Compound  Space group  Case  Functional  Remark  Volume per atom [Å³/atom]  experiment
NaBiHfTiO<sub>6</sub>  F-43m  -  DFT-PBEsol  -  12.5  -
CoAuCuIn  F-43m  -  DFT (LDA)  -  13.9  -
Ba2CaWS6  I4/m  -  DFT-PBEsol  -  24.2  -
Rb<sub>2</sub>FeSi<sub>2</sub>O<sub>6</sub>  C222<sub>1</sub>  -  PBE+U  -  16.4  -
CoZn5O6  P3m1  -  DFT-PBE  -  12.3  -
alpha-lithium antimonide  -  -  SCAN  -  19.7  volume 19.88 Å³/atom (diffraction)
SnSi<sub>2</sub>C<sub>3</sub>  Cm  biaxially strained by -0.75% in the (001) plane  PET-OMat-S (machine-learned potential)  -  12.2  -
NiCu3  Cmmm  -  DFT-PBEsol  -  11.2  -
Ga<sub>4</sub>AlAs<sub>4</sub>Sb  Imm2  -3.6% axial strain in the [001] direction  GFN1-xTB (tight binding)  -  24.3  -
MgZnF<sub>4</sub>  I4<sub>1</sub>/amd  -  SevenNet-0 (machine-learned potential)  -  10.6  -
titanium(IV) sulfide  P-3m1  -  GFN1-xTB (tight binding)  doubtful: it relaxed to a cell whose proportions differ from the given one's by over 8%  17.3  volume 19.14 Å³/atom (diffraction)
Ti2ZrVSi4  Pmmm  -  DFT-r2SCAN  -  14.9  -
Y<sub>2</sub>HfTiO<sub>7</sub>  Cm  -  MACE-MPA-0 (machine-learned potential)  -  15.9  -
Ti<sub>2</sub>Nb<sub>3</sub>MoN<sub>6</sub>  Cm  -  PET-OMat-S (machine-learned potential)  -  10.4  -
TaNiAl<sub>2</sub>  I-4m2  +3% axial strain in the [110] direction  PET-MAD-S 1.6 (machine-learned potential)  -  14.7  -
Mg2CdZnO4  R3m  at 3 GPa  WC  -  10.2  -
Fe<sub>3</sub>MnPtNi  P4mm  biaxially strained by -2.25% in the (001) plane  DFT-PBEsol  doubtful  11.3  -
W3SnC  Pm-3m  -  DFT-PBEsol  -  14.7  -
CoNi2Si6  P-3m1  +2.4% uniaxial strain along [0001]  SevenNet-0 (machine-learned potential)  -  13.2  -
PbSiGe<sub>6</sub>  Amm2  +1.6% axial strain in the [010] direction  DFT-PBEsol  -  25.4  -
RbMg<sub>2</sub>AsSe  I-4m2  -  DFT (LDA)  -  30.7  -
GdIr4As6  C2/c  -  PBE+U  -  19.2  -
scandium tantalate  I-4m2  -3% axial strain in the [100] direction  DFT-PBEsol  -  13.0  -
magnesium germanium nitride  R3m  -  PET-OMAD-S (machine-learned potential)  -  12.0  -